{"formula": "Ga6Ge2SiS3", "sg": "I-42d", "xc": "r2SCAN", "remark": "without LO-TO splitting", "ω_max(Γ) [cm^-1]": 401}
{"formula": "LiZn2", "sg": "I4/mmm", "xc": "r2SCAN", "formation energy from the elements [eV/atom]": -0.14}
{"formula": "NaBaH3", "sg": "R-3c", "xc": "r2SCAN", "formation energy from the elements [eV/atom]": -0.47}
{"formula": "KTaN2", "sg": "Pna21", "xc": "r2SCAN", "formation energy from the elements [eV/atom]": -1.12}
{"formula": "NbMo", "sg": "Pm-3m", "xc": "r2SCAN", "formation energy from the elements [eV/atom]": -0.13}
{"formula": "zirconium monoiodide (ZrI)", "sg": "R-3m", "xc": "r²SCAN+rVV10", "net spin moment [μ_B/atom]": 0.00}
{"formula": "Ti3Mo2Ga3H", "sg": "C2/m", "xc": "r2SCAN", "net spin moment [μ_B/atom]": 0.00}
{"formula": "Y3GaS6", "sg": "Cmc21", "xc": "HSE06", "calculated VBM–CBM gap [eV]": 3.09, "observed": "band gap = 2.88 eV (powder, optical absorption edge)"}